First-principles data

formula, space group, case, functional, remark, result, experiment
LaCu₂InO₄(112̄0) surface, P3̄m1, 9.0 Å thin film, PBEsol, -, ionization potential (IP) 4.0 eV, -
Ta10AlZn, C2/m, -, PET-OMat-S (machine-learned potential), -, heat of formation 0.0 eV/atom, -
Ti₃MoPt(010) surface, Cmcm, 7.9 Å thin film, r2SCAN, -, average nearest-neighbor distance ⟨d_NN⟩ 2.637 Å; vertical distance between the film's topmost and bottommost nuclei 6.020 Å; shortest interatomic distance 2.610 Å, -
Cs₃RbIr₂Cl₂Br₁₀, Pmm2, -, LDA, doubtful: it includes the strain energy of another functional's geometry, heat of formation -1.4 eV/atom, -
Ca₂Zn₃, P4/mbm, -, PBEsol, without LO-TO splitting, ω_max(Γ) 218 cm-1, -
SrCaNb2O6, I-42m, "(100) surface, 8.4 Å film", r2SCAN, -, DOS near E_F (about ±0.2 eV) 0.407 states/eV per atom, -
TiMo₂TaSe₈, Pmm2, "antimony at the molybdenum position (site 2 of 2), sublattice concentration 1/8", r²SCAN+rVV10, -, DOS near E_F (about ±0.4 eV) 0.436 states/eV per atom, -
LaScO₃, P6̄m2, -, PBEsol, -, volume per atom 18 Å3/atom, LaScO3 (Pnma): volume 13.31 Å³/atom (diffraction)
Rb₂Sc₂Bi₂Se, I4/mmm, "neutral scandium-on-bismuth antisite defect, 35-atom supercell", r2SCAN, -, mean radial shift ⟨Δr⟩ of the defect's first neighbours (negative if inward) 0.535 Å; maximum host-atom displacement 1.202 Å, -
Cd₂Zn₃S₂Te₃, Cm, -, PBEsol, -, volume per atom 27 Å3/atom, -
V₄Pd₅, -, "(001)-oriented slab, film thickness ~7 Å", PBEsol, -, DOS near E_F (about ±0.2 eV) 1.103 states/eV per atom, -
AuInTe2, -, "neutral Te-on-In antisite in a sheet, 32-atom cell", r²SCAN+D3(BJ), -, EA 4.3 eV, -
Pt₅Ag₆, Cm, -, rev-vdW-DF2, -, DOS near E_F (about ±0.4 eV) 0.565 states/eV per atom, -
CsCrSe2, R-3m, "P substituting for Se, 1 in 14", PBEsol, -, net magnetic moment of the simulation cell (spin only) 20 Bohr magnetons; highest spin moment of any atom 2.984 Bohr magnetons, -
YNiCuSi2, I-4m2, "(100) surface, 9.8 Å film", r2SCAN, -, DOS near E_F (about ±0.2 eV) 0.552 states/eV per atom, -
YPdNiIn, F-43m, "(110) surface, 4.6 Å film", HSEsol+SOC, -, workfunction 3.2 eV, -
Hf₅RuZn₄, P4/mmm, "yttrium at the hafnium position (site 3 of 3), x_Y = 20%", LDA, -, calculated E_gap (HOMO-LUMO) 0.000 eV, -
Hg₃Zn₂Te₅, C2, "silver at the mercury position (site 2 of 2), sublattice concentration 1/9", HSE06, doubtful: it includes the strain energy of another functional's geometry, substitution energy E_sub 0.8 eV, -
Ba₄SrCaO₆, C2/m, -, WC, doubtful: it includes the strain energy of another functional's geometry, heat of formation -2.6 eV/atom, -
NiAs-type TiS(112̄0) surface, -, 11.2 Å thin film, HSE06, doubtful: it includes the strain energy of another functional's geometry, surface energy 1.2 J/m2, -
Mg₅Si₃, I4/mcm, "lead at the silicon position (5-fold site), x_Pb = 4.17%", PBEsol, -, unit cell dimension a 6.776 Å; c-axis lattice parameter 13.51 Å; mean distance between the dopant and the closest atom 2.652 Å; per-atom volume change ΔV/V_0 1.089 %, -
Pt₅Cu₇(010) surface, C2/m, 12.1 Å thin film, HSE06, doubtful: it includes the strain energy of another functional's geometry, surface energy 1.6 J/m2, -
ZrNb₂Mo(110) surface, P4/mmm, 4.6 Å thin film, r²SCAN+SOC, -, surface energy 2.1 J/m2, -
GaAlSeS, P3m1, "isolated sheet, layer count 1", r²SCAN+D3(BJ), doubtful, ionization potential (IP) 5.7 eV, -
InGa2Al2Sb5, Cm, "Si substituting for Ga (site 1 of 2), 1 in 6", r²SCAN+rVV10, doubtful, substitution energy E_sub 1.5 eV, -
CoPt₃Cu₃(112̄0) surface, R3m, 4.0 Å thin film, r2SCAN, -, magnetic moment 0.5 Bohr magnetons per atom, -
MgHgSe₂, Pmn2₁, "antimony at the selenium position (next to 1 Hg and 3 Mg), sublattice concentration 1/16", r2SCAN, -, calculated max. energy gap near E_F 0.633 eV; calculated E_gap (HOMO-LUMO) 0.000 eV, -
Ir₅CoAl₄, -, "(110)-oriented slab, film thickness ~8 Å", PBEsol, -, DOS near E_F (about ±0.2 eV) 0.714 states/eV per atom; near-E_F spin polarization -23.26 %; highest spin moment of any atom 1.953 Bohr magnetons, -
La₂Zn₄Ge₂CN, C2/m, -, AM05, -, DOS near E_F (about ±0.4 eV) 0.269 states/eV per atom; formation energy referenced to the Cmcm phases of LaZn₂GeN and LaZn₂GeC -5.080 meV atom⁻¹, -
ScZr₂Al, P4/mmm, "hafnium at the zirconium position, x_Hf = 6.25%", r2SCAN, -, unit cell dimension a 4.372 Å; c-axis lattice parameter 4.382 Å; average distance from the impurity site to the 12 nearest atoms 3.085 Å; per-atom volume change ΔV/V_0 -0.189 %, -
MgNb₂Ir₂(100) surface, P4/mbm, 11.5 Å thin film, r2SCAN, -, workfunction 4.1 eV, -
cubic BaF2, Fm-3m, "(110) surface, 4.3 Å film", PBEsol+D3, "doubtful: the pseudopotential, basis or grid may have caused an error", ionization potential (IP) 6.6 eV, -